When Cs4SnTe2Se2 [Pnma] is calculated with the study of doping limits (r2SCAN, against HSE06's band edges), the E_F − E_V at the p-type doping limit is 0.18 eV, the n-type pinning energy below the CBM is -0.25 eV and the higher of the two doping limits, each measured into the gap from its band edge is 0.18 eV.
When O22 Sr19 [#123] is calculated with r2SCAN, the weighted surface energy γ̄ (Wulff shape) is 0.32 J/m2, the proportion of the equilibrium particle surface occupied by the dominant facet type is 62 %, the flatness of the equilibrium crystal shape is 3.21, the elongation of the Wulff shape is 1, the Wadell sphericity of the Wulff polyhedron is 0.68 and the E_form (5 nm NP) is -2.670 eV atom⁻¹.
We ran r2SCAN on Fe3 Ga1 Ge2 [#191] and found that its G-modulus is 78 GPa and its Young's modulus (Y) is 194 GPa.
We ran r2SCAN on Bi1 Hf23 O48 [#22] and found that its calculated E_g is 1.15 eV.
When Cu1 K2 O32 Sc5 Ta2 W6 [#3] is calculated with r2SCAN, the net magnetic moment μ is 0.00 Bohr magnetons per atom.
We ran r2SCAN on O48 Pd1 Si23 [#5] and found that its ρ_calc is 2.75 g/cm³, its energy relative to competing phases is 57 meV/atom and its cohesive energy per atom is 6.30 eV atom⁻¹.
We ran r2SCAN+D4 on the (0001) surface of Ta3V3MoSe14 [R3] and found that its E_surf is 0.15 J/m2.
When tin(II) iodide [#164] is calculated with HSE06+D3, the calculated minimum direct band gap is 2.18 eV, the calculated SOC-corrected band gap is 1.98 eV, the ρ_calc is 5.33 g/cm³ and the energy relative to competing phases is -193 meV/atom. When SnI2 (C2/m) is measured, the band gap is 2.4 eV. When SnI2 (layered 2H-PbI2 type (1T) monolayer, P-3m1) is measured, the band gap is 2.94 eV (monolayer, film, scanning tunnelling spectroscopy). When SnI2 (monoclinic, C2/m) is measured, the density is 5285 kg/m³ (298 K).
When a C4 W2 Zr3(10-13) slab [#164] is calculated with r2SCAN, the work function Φ is 3.74 eV.
When Mg4 O5 Zn1 [#63] is calculated with r2SCAN, the mean atomic volume is 11.0 A^3/atom.
When wurtzite ZnSe [P63mc] is calculated with r2SCAN+rVV10, the ρ_calc is 5.34 g/cm³, the energy relative to competing phases is -490 meV/atom and the cohesive energy per atom is 3.02 eV atom⁻¹. In the lab, ZnSe (P63mc) shows a density of 5.266 g/cm³ (wurtzite). In the lab, ZnSe (F-43m) shows a cohesive energy of 2.58 eV per atom (bulk 3D crystal).
When a Cu2 In2 Ni1 Pd3(11-1) slab [#12] (sites: 2) is calculated with RPA, on RPBE's structures, the CO adsorption energy E_ads calculated within the random-phase approximation (RPA) is -1.32 eV.
When Cd at the In position in strontium indium sulfide [#66] is calculated with the study of a defect (r2SCAN+rVV10, against HSE06's band edges, with one trapped carrier's self-interaction removed), the defect formation enthalpy at mid-gap E_F under the growth conditions most favourable to the defect is 0.82 eV.
We ran r2SCAN on Co2 Mn1 N3 [#160] (remark: the magnetic order is undecided) and found that its net magnetic moment μ is 0.80 Bohr magnetons per atom.
When N3 P1 Sr2 [#64] is calculated with r2SCAN+rVV10, the E_form is -1.28 eV atom⁻¹.
When an Al1 Na1 P2 Sn1(11-20) slab [#156] is calculated with r2SCAN+rVV10, the E_surf is 0.77 J/m2.
When Al6 Cu3 Li3 S14 Zn2 [#21] is calculated with HSE06, the E_form is -1.14 eV atom⁻¹.
When an Ag8 Ga7 Mg16 P1 S31 Sn1(100) slab [#8] is calculated with r2SCAN (remark: may be polar), the E_surf is 0.60 J/m2.
We ran r2SCAN+U on Ba4 Mn4 Mo1 O28 P7 [#1] and found that its E_form is -2.72 eV atom⁻¹.
When BeThN2 [P21/m] is calculated with SCAN, the mean atomic volume is 12.6 A^3/atom.
We ran r2SCAN on As3 La1 Zn3 [#148] and found that its net magnetic moment μ is 0.00 Bohr magnetons per atom.
We ran r2SCAN on Ag1 Hg1 Zr1 [#62] and found that its net magnetic moment μ is 0.00 Bohr magnetons per atom.
When F6 Nd1 Pr1 [#26] is calculated with r2SCAN, the mean atomic volume is 13.6 A^3/atom.
When B3 Re2 [#194] is calculated with r2SCAN, the ρ_calc is 13.90 g/cm³, the energy relative to competing phases is 14 meV/atom, the cohesive energy per atom is 7.14 eV atom⁻¹ and the DOS at E_F is 0.31 per eV per atom.
When Ag1 Ba1 F1 Te1 [#129] is calculated with r2SCAN+rVV10, the E_form is -2.21 eV atom⁻¹.
When CsTe4 [P21/c] is calculated with r2SCAN+rVV10, the ρ_calc is 5.27 g/cm³, the energy relative to competing phases is 0 meV/atom and the cohesive energy per atom is 2.64 eV atom⁻¹.
When filled β-Mn-type Mo3Pt2N is calculated with r2SCAN, the G-modulus is 141 GPa and the Young's modulus (Y) is 369 GPa.
We ran r2SCAN on Al1 Co4 Fe3 [#229] and found that its G-modulus is 121 GPa and its Young's modulus (Y) is 302 GPa.
When Cu2Ga3Al3TeS9 [P1] is calculated with the study of doping limits (r2SCAN, against HSE06's band edges), the E_F − E_V at the p-type doping limit is 1.15 eV, the n-type pinning energy below the CBM is 1.02 eV and the lower of the n-type and p-type doping limits is 1.02 eV.
When the (210) surface of MgGaAl [Pnma] (slab: large) is calculated with RPBE, the Cl adsorption energy (RPBE) is -1.17 eV, the adsorption energy of OH calculated with the RPBE functional is -0.99 eV and the RPBE adsorption energy of Cl relative to that of OH is -0.18 eV.
When Na1 O4 Ti5 [#194] is calculated with r2SCAN+rVV10, the net magnetic moment μ is 0.00 Bohr magnetons per atom.
When a Co1 Ge2 O6(110) slab [#136] (on: anion) is calculated with r2SCAN, the energy of adsorption E_ad of H bound to an anion is -2.45 eV.